Calculated properties

trigonal GeAlSbSe [P3m1, #156]
functional: SevenNet-0+D3(BJ) (machine-learned potential)
volume: 25.9 Å³/atom

monoclinic InHgBi₂As₂ [Pm, #6]
functional: SOGGA
volume: 25.7 Å³/atom

orthorhombic TaRuPtCu [Pmmm, #47]
functional: DFT-PBEsol
volume: 14.2 Å³/atom

tetragonal Cd₃Pd [I4/mmm, #139]
functional: BLYP
volume: 20.6 Å³/atom

SrMg2H6 [P-31m]
functional: PET-MAD-S 1.6 (machine-learned potential)
volume: 13.0 Å³/atom

monoclinic ordered Cd₀.₂₅Zn₀.₇₅WO₄ [P2, #3], (100) biaxial strain, ε = -1%
functional: PET-MAD-S 1.6 (machine-learned potential)
volume: 11.2 Å³/atom

tetragonal RhNiIn₂ [P4/mmm, #123]
functional: MACE-MPA-0 (machine-learned potential)
volume: 16.4 Å³/atom

NbAsS [Immm]
functional: HISS
remark: doubtful: it relaxed to a cell whose proportions differ from the given one's by over 8%
volume: 17.3 Å³/atom

FrRb2Ag3Sb2 [R-3m]
functional: DFT-HSE06
volume: 36.2 Å³/atom

tetragonal La₂InGe [P4/mmm, #123]
functional: DFT-r2SCAN
volume: 28.3 Å³/atom

trigonal In₃P₂ [P-3m1, #164]
functional: HSE03
volume: 24.6 Å³/atom

SnSi3 [P-6m2], +1% uniaxial strain along [0001]
functional: mBEEF
volume: 23.5 Å³/atom

PbCd4TeSe4 [Cm]
functional: DFT-r2SCAN
volume: 31.9 Å³/atom

tetragonal ZrMoN [P4/nmm, #129], P = 12 GPa
functional: DFT-HSE06
volume: 12.7 Å³/atom

cubic MgO [Fm-3m, #225]
functional: AFQMC
volume: 9.3 Å³/atom
lab value: volume = 9.34 Å³/atom (diffraction)

rhombohedral ScY₂P [R-3m, #166]
functional: MACE-MPA-0 (machine-learned potential)
volume: 27.6 Å³/atom

tetragonal HfAg₅ [P4/mmm, #123]
functional: vdW-DF2
volume: 20.5 Å³/atom

monoclinic SrAgO₂ [C2/m, #12], -1.2% uniaxial strain parallel to [001]
functional: DFT-PBEsol
volume: 15.0 Å³/atom

InAlP2 [P3m1], at 4 GPa
functional: DFT-HSE06
volume: 21.9 Å³/atom

antifluorite K₂Te, +4.5% uniaxial strain parallel to [001]
functional: SCAN
volume: 45.5 Å³/atom
lab value: unstrained K2Te (Fm-3m): volume = 46.50 Å³/atom (diffraction)

tetragonal ScAgAu [I4mm, #107]
functional: AM05
volume: 17.9 Å³/atom

monoclinic N₂S₃O [Cc, #9]
functional: r2SCAN+D3(BJ)
volume: 18.3 Å³/atom

Zn2SeTe [R-3m]
functional: PET-OMAD-S (machine-learned potential)
volume: 20.4 Å³/atom

Ca3Fe2PbO9 [P-3m1]
functional: PET-OMat-S (machine-learned potential)
remark: doubtful: it relaxed to a cell whose proportions differ from the given one's by over 8%
volume: 12.8 Å³/atom